| compound | space group | case | experimental value | theory | result |
|---|---|---|---|---|---|
| CoMo$_2$Si$_2$ | C2/m | - | - | r²SCAN | enthalpy of formation -0.3 eV/atom |
| ScPbIO$_6$ | P312 | - | - | r²SCAN | reflectivity R(λ = 589 nm) 13.54 %; n at 589 nm 2.165; n at 193 nm 2.269; Im(ñ) at 193 nm 0.875 |
| B2 RhGa | Pm$\bar{3}$m | - | - | r²SCAN | density of states N(E) averaged over approximately E$_F$ ± 0.2 eV 0.384 states/eV per atom; average Fermi velocity 4.720 10⁵ m/s |
| Ir7Sn | Fm-3m | - | - | r²SCAN | mass per unit volume 20.45 g/cc; mean nearest-neighbour distance 2.760 angstrom; lattice parameter a 7.806 angstrom; ⟨d⟩ from the Sn site to its 12 NNs 2.760 angstrom |
| C$_2$H$_6$Cd | P2$_1$/c | +2.25% shear strain between [010] and [100] | - | rVV10 | E(ε) − E(0) 0.097 meV atom⁻¹; shearing stress (τ) 0.105 GPa |
| Mn$_3$Zn$_{11}$ | Immm | - | - | PBEsol | volume 14 Å3/atom |
| MnNbO3 | R-3c | no spin | - | r²SCAN | density of states N(E) averaged over approximately E$_F$ ± 0.2 eV 1.315 states/eV per atom; energy difference ΔE with respect to the ferromagnetically initialised state 3883 meV per Mn atom |
| uranic oxide (UO$_3$) | Pm$\bar{3}$m | - | volume = 18.06 Å³/atom (diffraction) | PBEsol | volume 18 Å3/atom |